Calculated properties

Compound & Space group & Case & Theory & Remark & Average volume per atom [Å³/atom] & expt. \\
\hline
MgLa2SnO6 & R-3 & - & r2SCAN meta-GGA & - & 12.9 & - \\
Au2 Ca1 Ge1 Ti1 & No. 119 & - & HSE06 hybrid DFT & - & 20.2 & - \\
Ca1 Hf2 O6 Pb1 & No. 44 & - & r2SCAN meta-GGA & - & 13.3 & - \\
Mg2 O3 Zn1 & No. 47 & - & DFT (PBEsol) & - & 9.5 & - \\
Ge1 Nb1 Si3 W1 & No. 123 & - & r2SCAN meta-GGA & - & 14.4 & - \\
GaNbO4 & Pnc2 & - & PET-MAD-S 1.6 (machine-learned potential) & - & 10.6 & GaNbO4 (C2): volume = 12.59 Å³/atom (diffraction) \\
F6 Li1 Pd1 Rb1 & No. 149 & - & r2SCAN meta-GGA & - & 16.2 & - \\
Al2 In3 P2 Sb3 & No. 160 & +3% isotropic strain within the (0001) plane & DFT-LDA & - & 29.1 & - \\
Ag3 Cr1 Te4 & No. 215 & - & DFT (PBEsol) & - & 31.7 & - \\
In2SnTeO8 & Cmmm & at 4 GPa & rev-vdW-DF2 & - & 12.4 & - \\
15R-ZnS & R3m & +0.8% biaxial strain in the (0001) plane & AM05+U & - & 19.1 & unstrained ZnS (15-layer polytype, R3m): volume = 19.85 Å³/atom (diffraction) \\
Ba2 La1 O6 Ru1 & No. 148 & - & HSE06 hybrid DFT & not the ground state & 15.5 & Ba2 La1 O6 Ru1 (P-1): volume = 15.59 Å³/atom (diffraction) \\
B1 Ga1 In1 P3 & No. 186 & -2% isotropic strain within the (0001) plane & r2SCAN meta-GGA & - & 18.4 & - \\
B2 Cl3 I3 & No. 174 & at 0.5 gigapascals & HSE06+D3 & - & 35.1 & - \\
In2 La1 S6 Y1 & No. 31 & - & mBEEF & - & 23.1 & - \\
In2 Se2 Te2 Zn1 & No. 5 & - & PBE0 & - & 31.1 & - \\